DFT results

Task: estimate the HSE06 hybrid DFT result for a (11-20)-oriented surface of NiCu3 (P-6m2, No. 187) (5.0 Å film) (remark: doubtful: it includes the strain energy of another functional's geometry).
Answer: surface energy γ 1.5 J m⁻²

Task: estimate the HSE06 hybrid DFT result for Mg4ZrAg5 (P4/mmm, No. 123).
Answer: electronic DOS in a window of about ±0.2 eV centered on the Fermi energy 0.400 states/eV per atom

Task: estimate the DFT (PBEsol) result for SnGe3S2Se2 (Cm, No. 8).
Answer: cell length a 6.768 Å, lattice constant b 3.899 Å, lattice parameter c 13.27 Å, theoretical density 5.381 g/cm³, mean nearest-neighbour distance 2.660 Å and mean separation ⟨d⟩ between selenium and its 3 closest neighbors 2.677 Å

Task: estimate the DFT-LDA result for YInSe3 (P3m1, No. 156).
Answer: theoretical largest gap near EF 0.484 eV and theoretical energy gap between occupied and unoccupied states 0.484 eV

Task: estimate the vdW-DF2 result for TaNb2MoGe8 (Pm, No. 6).
Answer: electronic DOS in a window of about ±0.4 eV centered on the Fermi energy 0.542 states/eV per atom

Q: What does BEEF-vdW give for Bi4Sb2SeTe8 (Cm, No. 8) (remark: doubtful: it includes the strain energy of another functional's geometry)?
A: The ΔEf is -0.2 eV/atom.

Q: What does AM05 give for K2NaBP2 (C2/m, No. 12)?
A: The cell volume per atom is 27 A^3/atom.
Experimentally, K2NaBP2 (C2/m) has a volume of 27.16 Å³/atom (diffraction).

Task: estimate the mBEEF result for NaCd7O8 (P4/mmm, No. 123) (far pair).
Answer: electronic DOS in a window of about ±0.4 eV centered on the Fermi energy 0.531 states/eV per atom

Q: What does DD-RSH-CAM give for Ge-site Bi (Bi_Ge) in calcium metagermanate perovskite (Pnma, No. 62) (1 in 8) (remark: doubtful)?
A: The theoretical largest gap near EF is 1.998 eV.

Task: estimate the HSE06 hybrid DFT result for a (010)-oriented surface of NbPtGe (Pnma, No. 62) (5.9 Å film).
Answer: electronic DOS in a window of about ±0.2 eV centered on the Fermi energy 0.498 states/eV per atom

Task: estimate the PET-OMat-S (machine-learned potential) result for a neutral Fe vacancy (V_Fe) (site 2 of 4) in MgSc3Fe8 (R3m, No. 160) (36-atom cell, from the pure elements).
Answer: defect formation energy 2.4 eV

Task: estimate the DFT-LDA result for P-site O (O_P) in LaNiP (P63/mmc, No. 194) (1 in 12).
Answer: electronic DOS in a window of about ±0.4 eV centered on the Fermi energy 0.556 states/eV per atom